Simulation summary

At the mTASK level, BiCs<sub>2</sub>I<sub>6</sub>In in R3 shows a theoretical direct band gap of 0.989 eV. At the r²SCAN+rVV10 level, CdZn<sub>4</sub>SeTe<sub>4</sub> in Imm2, orthorhombic shows a theoretical direct band gap of 1.556 eV. At the DD-RSH-CAM level, LiNbO3-type magnesium titanate in R3c, rhombohedral (+0.75% axial strain in the [1-100] direction) shows a theoretical direct band gap of 6.846 eV. When unstrained MgTiO3 (geikielite, R-3) is measured, the band gap is 3.7 eV. At the HSE06 level, ScIn<sub>2</sub>Al<sub>2</sub>N<sub>5</sub> in R3m, rhombohedral shows a theoretical direct band gap of 1.431 eV. At the r²SCAN level, K<sub>2</sub>HgSiTe<sub>4</sub> in I-42m, tetragonal shows a theoretical direct band gap of 1.163 eV. According to HSE06, HgMgSe<sub>2</sub> in Cmc2<sub>1</sub>, orthorhombic (at the lattice parameters of CdMgSe<sub>2</sub>) has a theoretical direct band gap of 1.251 eV. According to PBE0, NaIn4I5 in R-3m (+2.4% biaxial strain in the (0001) plane) has a theoretical direct band gap of 2.733 eV. At the LAK level, cubic K2SnCl6 in Fm-3m shows a theoretical direct band gap of 3.148 eV. At the PBEsol level, WZ indium phosphide ((10-10) in-plane biaxial strain of -1.6%) shows a theoretical direct band gap of 0.683 eV. As measured, InP (P63mc) has a band gap of 1.42 eV (nanostructure, 300 K, photoluminescence). At the SCAN0 level, PbMg2O3 in Immm shows a theoretical direct band gap of 3.591 eV. According to r²SCAN+D3(BJ), C<sub>5</sub>H<sub>5</sub>I<sub>3</sub>GaN in P2<sub>1</sub>/c, monoclinic (at the lattice parameters of C<sub>5</sub>H<sub>5</sub>Br<sub>3</sub>GaN) has a theoretical direct band gap of 2.959 eV. According to DD-RSH-CAM, CSe<sub>2</sub> (carbon diselenide) in P4<sub>2</sub>/mnm, tetragonal has a theoretical direct band gap of 4.140 eV. At the r²SCANh level, Sr<sub>2</sub>CuGaO<sub>3</sub>S in P4/nmm, tetragonal ([001], [110] shear strain component = +3.6%) shows a theoretical direct band gap of 1.895 eV. As measured, unstrained Sr2CuGaO3S (P4/nmm) has a band gap of 2.43 eV (powder, diffuse reflectance). At the optB88-vdW level, C<sub>14</sub>H<sub>14</sub>Br<sub>2</sub>N<sub>2</sub>OZn in P-1, triclinic shows a theoretical direct band gap of 2.077 eV. According to HSE06+D3, Te (tellurium) in R-3, rhombohedral (at a pressure of 1.5 GPa) has a theoretical direct band gap of 1.023 eV and a hole effective mass (harmonic mean over directions) of 0.173 m₀. In experiments on Te (P3121) at ambient pressure, the band gap is 0.33 eV and the hole mass is 0.19 m_e. According to TASK, Sn<sub>2</sub>PtS<sub>3</sub>Se<sub>3</sub> in P3m1, trigonal has a theoretical direct band gap of 1.858 eV.